First-principles data

compound; symmetry; case; functional; remark; result; observed
CdGe2SeTe2; P3m1; -; DFT (LDA); -; lowest optical phonon frequency at Γ (imaginary shown as negative) 48.77 cm-1; -
delta-H2Y; Fm-3m; -; DFT (r2SCAN); -; "dimensionless electron–phonon coupling λel-ph 0.306; electron mean free path λ (300 K) 9.456 nm"; -
As2Ir2Zr; I4/mmm; using the ZrCo2As2 cell parameters; DFT-PBEsol; -; DOS near EF (about ±0.2 eV) 0.632 states/eV per atom; -
In3SbTe4Zn; P1; using the ZnIn3AsTe4 cell parameters; DFT-PBEsol; without LO-TO splitting; maximum zone-center phonon frequency (no LO-TO splitting) 198 cm-1; -
Cu3SbZn2; P-3m1; -; DFT-PBEsol; without LO-TO splitting; maximum zone-center phonon frequency (no LO-TO splitting) 198 cm-1; -
Cd2HgSTe2; Cm; -; DFT (LDA); doubtful: it includes the strain energy of another functional's geometry; formation energy -0.32 eV/atom; -
AlCdSbSe; R3m; -; DFT (r2SCAN); -; "crystallographic density Dx 4.868 g/cm3; ⟨dNN⟩ 2.556 Å; cell parameter a 4.350 Å; lattice parameter c 21.24 Å; first-shell ⟨d⟩ at the Se site 2.430 Å"; -
MgCdSi2P4; I-4; +2.4% biaxial strain in the (001) plane, other dimensions held; DFT (r2SCAN); -; calculated minimum vertical band gap 1.698 eV; -
GeSe2; Fdd2; -; hybrid DFT (HSE06); -; calculated bandgap 2.56 eV; GeSe2 (amorphous): optical gap 2.2 eV (optical absorption)
Zr8ZnCdGa2; P422; -; PET-OMAD-S (machine-learned potential); -; formation energy -0.29 eV/atom; -
NiY2Zn; Fm-3m; -; DFT-PBEsol; -; Debye temperature (elastic) 294.4 K; -
CoFeSi2; P4/mmm; -; DFT (r2SCAN); -; net magnetic moment μ 0.29 μB/atom; -
MgPdPtZr; F-43m; -; DFT (LDA); -; "DOS near EF (about ±0.2 eV) 0.613 states/eV per atom; mean Fermi velocity ⟨vF⟩ 5.437 10⁵ m/s"; -
KSe2Sm; R-3m; under 1 GPa pressure; DFT-PBEsol; -; "DOS near EF (about ±0.2 eV) 2.277 states/eV per atom; mean Fermi velocity ⟨vF⟩ 0.528 10⁵ m/s; spin polarization ratio near the Fermi energy 99.99 %; max. atomic spin moment ms 5.299 μ_B"; -
Al5AsSb4; I-4m2; -; hybrid DFT (HSE06); -; calculated bandgap 1.58 eV; -
Ta3MoSi2; Fmm2; -; DFT (r2SCAN); -; volume 15.6 A^3/atom; -
GaTe2Tl; P3m1; -; HSE12s; -; calculated bandgap 0.33 eV; GaTe2Tl (I4/mcm): band gap 0.84 eV (thermal gap from electrical transport)
In4GaAlP6; P3m1; -; PET-OMAD-S+D3(BJ) (machine-learned potential); -; formation energy -0.22 eV/atom; -
Pt3Rh; P4/mmm; -; DFT (r2SCAN); -; "C33 351.0 GPa; C44 85.53 GPa; Hill-averaged Poisson ratio 0.374; aggregate compressional wave velocity VP 4.431 km s⁻¹; vt (polycrystal) 1.987 km s⁻¹; Debye temperature (elastic) 270.9 K"; -
Hf3SeTe2; R32; -; DFT (LDA); without LO-TO splitting; maximum zone-center phonon frequency (no LO-TO splitting) 209 cm-1; -
ordered Cd0.6Zn0.4S0.2Se0.8; R3m; -; r2SCAN+rVV10+SOC; -; volume 25.2 A^3/atom; -
Ca2Ni2Ga; C2/m; -; r2SCAN-L; -; volume 19.3 A^3/atom; -
AsISrZn; R-3m; -; r2SCAN0; -; calculated minimum vertical band gap 2.115 eV; -
NTa; P63/mmc; -; hybrid DFT (HSE06); -; DOS near EF (about ±0.4 eV) 0.205 states/eV per atom; -